ScRhAu2 (No. 123)
functional: PET-MAD-S 1.6 (machine-learned potential)
remark: without LO-TO splitting
top optical phonon: 219 cm⁻¹

Sn3NO4F3 (No. 146)
functional: hybrid DFT (HSE06)
remark: without LO-TO splitting
top optical phonon: 1425 cm⁻¹

Ti3S5Se (No. 146)
functional: HSE06+D3(BJ)
remark: without LO-TO splitting
top optical phonon: 407 cm⁻¹

HfZr2 (No. 191)
functional: vdW-DF3-opt2
remark: without LO-TO splitting
top optical phonon: 164 cm⁻¹

Ca2CuO3 (No. 71)
functional: PET-OMat-S (machine-learned potential)
remark: without LO-TO splitting
top optical phonon: 627 cm⁻¹
expt.: highest zone-centre phonon = 670 cm⁻¹ (powder, FTIR transmission)

EuGe2-type CaSi2
functional: DFT (PBEsol)
remark: without LO-TO splitting
top optical phonon: 434 cm⁻¹
expt.: CaSi2 (layered Zintl phase, R-3m): highest zone-centre phonon = 415 cm⁻¹ (powder, Raman spectroscopy)

NbRuNiAl (No. 119), at 8 gigapascals
functional: DFT (r2SCAN)
remark: without LO-TO splitting
top optical phonon: 360 cm⁻¹

HfPt2Se6 (No. 148)
functional: r²SCAN+D3(BJ)
remark: without LO-TO splitting
top optical phonon: 233 cm⁻¹

Mg2Hg2SSe3 (P3m1), -3% biaxial strain in the (10-10) plane
functional: PET-OMAD-S (machine-learned potential)
remark: without LO-TO splitting
top optical phonon: 346 cm⁻¹

LaInSe2 (No. 160)
functional: DFT (r2SCAN)
remark: without LO-TO splitting
top optical phonon: 153 cm⁻¹

TiV2Ru (No. 216)
functional: SevenNet-0 (machine-learned potential)
remark: without LO-TO splitting
top optical phonon: 167 cm⁻¹

hexagonal-diamond Ge (No. 194), uniaxial [1-100] strain of -2%
functional: DFT-LDA
remark: without LO-TO splitting
top optical phonon: 301 cm⁻¹
expt.: unstrained Ge (4-layer polytype, P63/mmc): highest zone-centre phonon = 299 cm⁻¹ (powder, Raman)